## tetragonal Ti-Nb-W-Ru compound Ti2Nb2WRu3 [I4mm, no. 107]
r2SCAN results
mean atomic volume: 15.5 Å3/atom

## β-Mn2V2O7 [C2/m]
r2SCAN+rVV10 results
mean atomic volume: 12.2 Å3/atom
measured: volume = 12.85 Å³/atom (diffraction)

## cubic calcium hydride CaH2 [Fm-3m, no. 225], CaF2-type starting structure
SevenNet-0 (machine-learned potential) results
mean atomic volume: 13.2 Å3/atom
measured: CaH2 (Pnma): volume = 11.98 Å³/atom (diffraction)

## hexagonal tungsten gallium carbide W3GaC2 [P63/mmc, no. 194], pressure: 16 GPa
PBEsol results
mean atomic volume: 11.6 Å3/atom

## C2N2 [Pbca], at 2 GPa
PET-OMat-S+D3(BJ) (machine-learned potential) results
mean atomic volume: 14.3 Å3/atom

## hexagonal La-Cu-Pb-Sn compound La2Cu2PbSn [P-6m2, no. 187], (0001) in-plane biaxial strain of +0.8%
PET-OMAD-S (machine-learned potential) results
remark: doubtful: it relaxed to a cell whose proportions differ from the given one's by over 8%
mean atomic volume: 24.3 Å3/atom

## Pd2Sn3 [P63/mmc], -4.5% biaxial strain in the (10-10) plane
r2SCAN results
mean atomic volume: 20.8 Å3/atom

## hexagonal SrNiO3 [P63/mmc], at 6 GPa
vdW-DF results
mean atomic volume: 12.1 Å3/atom

## orthorhombic Mo-Cu compound Mo4Cu3 [Fmmm, no. 69], +1.2% axial strain in the [001] direction
PBEsol results
mean atomic volume: 13.7 Å3/atom

## tetragonal tungsten cobalt nickel germanide WCoNi2Ge2 [P4mm, no. 99]
HISS results
mean atomic volume: 13.1 Å3/atom

## orthorhombic barium gallium telluride BaGa2Te4 [Cccm, no. 66]
r2SCAN results
mean atomic volume: 36.1 Å3/atom

## tetragonal manganese copper antimonide Mn2Cu9Sb [P4/mmm, no. 123], pressure: 3 GPa
PET-OMat-S (machine-learned potential) results
mean atomic volume: 12.9 Å3/atom